Compound; Symmetry; experiment; Method; Result
BaV2O5(SeO3); Pnma, No. 62; band gap = 2.13 eV (powder, UV-vis diffuse reflectance); hybrid DFT (HSE06); calculated Eg 3.25 eV
LiAg3Ti2O6; C2/m, No. 12; -; DFT (r2SCAN); cell volume per atom 12.2 Å³/atom